First-principles data

KAg2SbS4 [I-42m]
functional: HSE06, corrected for spin-orbit coupling
calculated band gap: 1.71 eV

β-KBiSe2
functional: LAK
a: 4.356 Å
c-axis length: 23.001 Å
observed: a = 4.264, c = 23.029 Å (298 K, diffraction)

ytterbium monotelluride [Fm-3m]
functional: DFT-HSE06
mean atomic volume: 32.8 Å³/atom
observed: volume 32.31 Å³/atom (diffraction)

Cs2SnP2Se6 [P2_1/c]
functional: r2SCAN+D4
mean atomic volume: 33.6 Å³/atom
observed: volume 32.97 Å³/atom (293 K, diffraction)